Computed values

| formula | space group | case | theory | remark | average volume per atom [Å3/atom] | measured |
|---|---|---|---|---|---|---|
| Mg2ZnCdTi2O8 | Imm2 | - | SevenNet-l3i5 (machine-learned potential) | - | 11.6 | - |
| trigonal NiAu2AgIn | P3m1 | - | r²SCAN+rVV10 | - | 18.0 | - |
| orthorhombic NbC (niobium(IV) carbide) | Amm2 | - | HSE | - | 11.4 | NbC (Fm-3m): volume = 11.16 Å³/atom (diffraction) |
| CoNiCuIn | Pmmm | - | PET-OMat-S (machine-learned potential) | - | 13.3 | - |
| rhombohedral In3PO7 | R3m | - | LDA | - | 13.6 | - |
| cubic Ni2GeO4 (nickel orthogermanate) | Fd-3m | at 8 GPa | r²SCAN | - | 9.6 | - |
| tetragonal Ca4Mn4Sn3Ge | I4mm | - | HSE | not the ground state; doubtful | 25.6 | - |
| orthorhombic Ga5N4As | Imm2 | - | HISS | - | 12.9 | - |
| monoclinic PbWO5 | Cm | - | GGA-PBEsol | - | 15.1 | - |
| orthorhombic Cd3Zn2Se2S2Te | Imm2 | - | PBEsol0 | - | 25.1 | - |
| rock salt tungsten mononitride | - | - | OFR2 | - | 10.2 | WN (P-6m2): volume = 10.23 Å³/atom (diffraction) |
| triclinic In3Ga2AlP2As4 | P1 | - | r²SCAN | - | 24.6 | - |